Formula & Symmetry & Case & Functional & Remark & Result & expt. \\
\hline
TiPdGe & P-62m & Cd substituting for Ge (next to 6 Pd and 3 Ti), 1 in 9 & mBEEF & doubtful: it includes the strain energy of another functional's geometry & substitutional energy 2.10 eV & - \\
SrTeO4 & P2/c & (001) surface, 10.6 Å film & HISS+SOC & - & calculated bandgap 4.90 eV & - \\
Te2As2Se & - & Sb_Te center in a sheet, 1/24 substitution & r2SCAN+D3(BJ) & doubtful: the cells may differ in a second way, such as a distortion that only some of them made, so their differences needn't come from the stated change & calculated widest gap in the density of states around E_F 1.015 eV & - \\
Ta2ZnSO5 & Pm, monoclinic & dopants far apart & LDA & doubtful: it includes the strain energy of another functional's geometry & E_int of the pair (< 0 for attraction) -0.289 eV & - \\
CaGeO3 perovskite & Pnma & Ga substituting for Ge, 1 in 8 & HSE06 & doubtful: a missing or small moment may come from starting with too little spin, or none & substitutional energy 2.14 eV & - \\
In2Se (indium(I) selenide) & P6_3/mmc, hexagonal & - & r2SCAN & - & lattice parameter a 4.145 Å; c-axis length 11.29 Å & - \\
ZnCoHfSc & P4mm, tetragonal & - & HSE06 & doubtful: the cell isn't fully relaxed & density of states N(E) averaged over approximately E_F ± 0.4 eV 0.457 states/eV per atom; spin polarization ratio near the Fermi energy 16.12 %; largest local spin magnetic moment μ_spin 1.771 μ_B & - \\
ordered Al0.5Ga0.5N & P3m1, trigonal & (11-20) surface plane, 6.3 Å thick & PBEsol & - & ionization potential 5.89 eV & - \\
Sn3In5Cu4 & I-42m, tetragonal & - & HSE12s & - & density of states N(E) averaged over approximately E_F ± 0.4 eV 0.304 states/eV per atom & - \\
TlSbP2S6 & P2_1, monoclinic & In_Tl center, 1/4 substitution & PBEsol & doubtful: the cell isn't fully relaxed & calculated widest gap in the density of states around E_F 1.432 eV; calculated E_LUMO − E_HOMO 1.432 eV & undoped TlSbP2S6 (P21): band gap 2.34 eV (powder, diffuse reflectance) \\
Pt3Ru4 & I4/mmm, tetragonal & (110) surface plane, 3.8 Å thick & HSE06 & - & calculated bandgap 0.00 eV & - \\
RhCoAs2 & P2_1/m, monoclinic & (010) surface plane, 3.5 Å thick & WC & doubtful: it includes the strain energy of another functional's geometry & surface energy 0.71 J/m² & - \\
TaMgGe & - & (001)-oriented slab, slab thickness of about 14 Å, indexed in the ordered cell, Mg atoms nearest the surface replaced with In & HSE06 & - & vacuum work function 4.44 eV & - \\
Y2MnGa3 & P63/mmc & (10-10) surface, 9.5 Å film & PBEsol+DMFT & - & maximum long-time d-shell magnetic moment in the paramagnetic phase 3.271 μ_B; largest instantaneous d-shell magnetic moment 3.483 μ_B & - \\
Zn2PbCs2S4 & C2/m, monoclinic & Cl_S center (3-fold site), 1/12 substitution & WC & doubtful: it includes the strain energy of another functional's geometry & substitutional energy 0.71 eV & - \\
Bi8Cu3La4 & P-4m2, tetragonal & - & r2SCAN+SOC & - & density of states N(E) averaged over approximately E_F ± 0.4 eV 0.358 states/eV per atom & - \\